Formula & Space group & Theory & Remark & Result & expt. \\
\hline
C$_{10}$H$_7$NS & P$\bar{1}$ & r2SCAN+rVV10 & - & band gap pressure coefficient -66.9 meV/GPa; theoretical derivative of the band gap with respect to ln V 0.69 eV; theoretical derivative of the smallest direct gap with respect to ln V 0.65 eV; bulk modulus of elasticity 10.3 GPa & - \\
lithium terbium tetraphosphate & C2/c & DFT (r2SCAN) & 4f levels left out & band gap pressure coefficient 60.1 meV/GPa; theoretical derivative of the band gap with respect to ln V -3.60 eV; theoretical derivative of the smallest direct gap with respect to ln V -3.64 eV; bulk modulus of elasticity 59.9 GPa & - \\
Cu2HgSiS4 & Pmn21 & DFT (r2SCAN) & - & band gap pressure coefficient 45.3 meV/GPa; theoretical derivative of the band gap with respect to ln V -3.59 eV; theoretical derivative of the smallest direct gap with respect to ln V -3.59 eV; bulk modulus of elasticity 79.3 GPa & - \\
BaSrMgAs$_2$ & Cmc2$_1$ & r2SCAN+rVV10 & - & band gap pressure coefficient -57.3 meV/GPa; theoretical derivative of the band gap with respect to ln V 2.30 eV; theoretical derivative of the smallest direct gap with respect to ln V 1.87 eV; bulk modulus of elasticity 40.2 GPa & - \\
SrPd(PO$_4$)$_2$ & C2/c & DFT (r2SCAN) & - & band gap pressure coefficient 11.3 meV/GPa; theoretical derivative of the band gap with respect to ln V -0.81 eV; theoretical derivative of the smallest direct gap with respect to ln V -1.26 eV; bulk modulus of elasticity 72.0 GPa & - \\
C$_{12}$H$_7$CuN$_6$O$_2$ & P2$_1$ & r2SCAN+rVV10 & - & band gap pressure coefficient -82.8 meV/GPa; theoretical derivative of the band gap with respect to ln V 1.32 eV; bulk modulus of elasticity 15.9 GPa & - \\
Rb$_3$Mg$_2$Cl$_7$ & I4/mmm & r2SCAN+rVV10 & - & band gap pressure coefficient 162 meV/GPa; theoretical derivative of the band gap with respect to ln V -4.85 eV; theoretical derivative of the smallest direct gap with respect to ln V -4.96 eV; bulk modulus of elasticity 30.0 GPa & - \\
Cu$_6$OF$_{11}$ & P1 & DFT (r2SCAN) & - & band gap pressure coefficient -23.1 meV/GPa; theoretical derivative of the band gap with respect to ln V 2.06 eV; normalized volume derivative of the magnetic moment, (V/M)(dM/dV) 0.07; bulk modulus of elasticity 89.4 GPa & - \\
Ba$_2$GeSe$_4$ & P2$_1$/m & r2SCAN+rVV10 & - & band gap pressure coefficient -52.5 meV/GPa; theoretical derivative of the band gap with respect to ln V 1.60 eV; theoretical derivative of the smallest direct gap with respect to ln V 1.60 eV; bulk modulus of elasticity 30.6 GPa & - \\
sodalite-type zinc(II) oxide & - & DFT (r2SCAN) & - & band gap pressure coefficient 2.7 meV/GPa; theoretical derivative of the band gap with respect to ln V -0.33 eV; theoretical derivative of the smallest direct gap with respect to ln V -0.33 eV; bulk modulus of elasticity 120 GPa & ZnO (P63mc): bulk modulus = 143 GPa; ZnO (wurtzite, P63mc): pressure slope of the gap = 24.7 meV/GPa (6 K, A valence band) \\
CsRb$_2$TlBr$_4$ & P2/m & r2SCAN+rVV10 & - & band gap pressure coefficient -14.6 meV/GPa; theoretical derivative of the band gap with respect to ln V 0.24 eV; theoretical derivative of the smallest direct gap with respect to ln V 0.16 eV; bulk modulus of elasticity 16.6 GPa & - \\
SrYF$_5$ & C2/c & DFT (r2SCAN) & - & band gap pressure coefficient 36.8 meV/GPa; theoretical derivative of the band gap with respect to ln V -3.00 eV; theoretical derivative of the smallest direct gap with respect to ln V -3.00 eV; bulk modulus of elasticity 81.6 GPa & - \\
Ba$_3$Cu$_2$O$_4$F$_2$ & I4/mmm & DFT (r2SCAN) & - & band gap pressure coefficient 3.7 meV/GPa; theoretical derivative of the band gap with respect to ln V -0.35 eV; theoretical derivative of the smallest direct gap with respect to ln V -1.70 eV; normalized volume derivative of the magnetic moment, (V/M)(dM/dV) 0.13; bulk modulus of elasticity 93.1 GPa & - \\
TlCdBr$_3$ & Pnma & r2SCAN+rVV10 & - & band gap pressure coefficient -74.9 meV/GPa; theoretical derivative of the band gap with respect to ln V 2.02 eV; theoretical derivative of the smallest direct gap with respect to ln V 2.10 eV; bulk modulus of elasticity 27.0 GPa & - \\
LaNbPt2Sn2 & Pmn21 & DFT (r2SCAN) & - & band gap pressure coefficient -2.1 meV/GPa; theoretical derivative of the band gap with respect to ln V 0.24 eV; theoretical derivative of the smallest direct gap with respect to ln V 0.04 eV; bulk modulus of elasticity 112 GPa & - \\
Cs3Ru2Cl9 & P63/mmc & r2SCAN+rVV10 & - & band gap pressure coefficient -21.3 meV/GPa; theoretical derivative of the band gap with respect to ln V 0.36 eV; theoretical derivative of the smallest direct gap with respect to ln V 0.33 eV; bulk modulus of elasticity 17.0 GPa & - \\
orthorhombic strontium plumbate & - & DFT (r2SCAN) & - & band gap pressure coefficient 24.4 meV/GPa; theoretical derivative of the band gap with respect to ln V -3.02 eV; theoretical derivative of the smallest direct gap with respect to ln V -3.02 eV; bulk modulus of elasticity 124 GPa & - \\
SrAl$_2$Se$_2$S$_2$ & Cccm & r2SCAN+rVV10 & - & band gap pressure coefficient -33.2 meV/GPa; theoretical derivative of the band gap with respect to ln V 1.27 eV; theoretical derivative of the smallest direct gap with respect to ln V 1.13 eV; bulk modulus of elasticity 38.4 GPa & - \\
Ge$_2$S$_5$ & P$\bar{1}$ & r2SCAN+rVV10 & - & band gap pressure coefficient -32.4 meV/GPa; theoretical derivative of the band gap with respect to ln V 0.37 eV; theoretical derivative of the smallest direct gap with respect to ln V 0.28 eV; bulk modulus of elasticity 11.3 GPa & - \\
silicon disulfide & I2$_1$2$_1$2$_1$ & DFT (r2SCAN) & - & band gap pressure coefficient -87.5 meV/GPa; theoretical derivative of the band gap with respect to ln V 2.69 eV; theoretical derivative of the smallest direct gap with respect to ln V 2.63 eV; bulk modulus of elasticity 30.8 GPa & - \\
GdC$_6$N$_9$ & Cmcm & DFT (r2SCAN) & - & band gap pressure coefficient 101 meV/GPa; theoretical derivative of the band gap with respect to ln V -2.01 eV; normalized volume derivative of the magnetic moment, (V/M)(dM/dV) -0.01; bulk modulus of elasticity 20.0 GPa & - \\
LiAuS & Fddd & DFT (r2SCAN) & - & band gap pressure coefficient -115 meV/GPa; theoretical derivative of the band gap with respect to ln V 4.91 eV; theoretical derivative of the smallest direct gap with respect to ln V 4.91 eV; bulk modulus of elasticity 42.9 GPa & - \\
strontium pyrovanadate & P$\bar{1}$ & DFT (r2SCAN) & - & band gap pressure coefficient 14.3 meV/GPa; theoretical derivative of the band gap with respect to ln V -1.06 eV; theoretical derivative of the smallest direct gap with respect to ln V -1.23 eV; bulk modulus of elasticity 73.7 GPa & - \\
BaCrF$_4$ & C2/m & r2SCAN+U & - & band gap pressure coefficient -10.2 meV/GPa; theoretical derivative of the band gap with respect to ln V 0.37 eV; theoretical derivative of the smallest direct gap with respect to ln V 1.79 eV; normalized volume derivative of the magnetic moment, (V/M)(dM/dV) 0.03; bulk modulus of elasticity 36.5 GPa & - \\
tricalcium tungstate & R$\bar{3}$ & DFT (r2SCAN) & - & band gap pressure coefficient 15.8 meV/GPa; theoretical derivative of the band gap with respect to ln V -1.87 eV; theoretical derivative of the smallest direct gap with respect to ln V -1.87 eV; bulk modulus of elasticity 118 GPa & - \\
Y2(SeO3)3 & P-1 & DFT (r2SCAN) & - & band gap pressure coefficient -69.0 meV/GPa; theoretical derivative of the band gap with respect to ln V 3.03 eV; theoretical derivative of the smallest direct gap with respect to ln V 2.97 eV; bulk modulus of elasticity 43.9 GPa & - \\
AgAlTeS & Cc & r2SCAN+rVV10 & - & band gap pressure coefficient 62.8 meV/GPa; theoretical derivative of the band gap with respect to ln V -3.68 eV; theoretical derivative of the smallest direct gap with respect to ln V -3.68 eV; bulk modulus of elasticity 58.7 GPa & - \\
ZnInGaSe2S2 & P1 & DFT (r2SCAN) & - & band gap pressure coefficient 71.6 meV/GPa; theoretical derivative of the band gap with respect to ln V -2.95 eV; theoretical derivative of the smallest direct gap with respect to ln V -2.95 eV; bulk modulus of elasticity 41.2 GPa & - \\
Sb$_2$F$_7$ & P2$_1$/m & r2SCAN+rVV10 & - & band gap pressure coefficient -152 meV/GPa; theoretical derivative of the band gap with respect to ln V 3.88 eV; theoretical derivative of the smallest direct gap with respect to ln V 3.42 eV; bulk modulus of elasticity 25.6 GPa & - \\
CaCr$_4$(PO$_4$)$_4$ & P1 & r2SCAN+U & - & band gap pressure coefficient -19.1 meV/GPa; theoretical derivative of the band gap with respect to ln V 1.23 eV; theoretical derivative of the smallest direct gap with respect to ln V 1.39 eV; normalized volume derivative of the magnetic moment, (V/M)(dM/dV) 0.08; bulk modulus of elasticity 64.1 GPa & - \\
Ba$_2$InSbTe$_5$ & Pnma & r2SCAN+rVV10 & - & band gap pressure coefficient -5.1 meV/GPa; theoretical derivative of the band gap with respect to ln V 0.17 eV; theoretical derivative of the smallest direct gap with respect to ln V 0.01 eV; bulk modulus of elasticity 32.5 GPa & - \\
KTl$_5$Cl$_6$ & C2/m & r2SCAN+rVV10 & - & band gap pressure coefficient -135 meV/GPa; theoretical derivative of the band gap with respect to ln V 3.23 eV; theoretical derivative of the smallest direct gap with respect to ln V 3.12 eV; bulk modulus of elasticity 23.8 GPa & - \\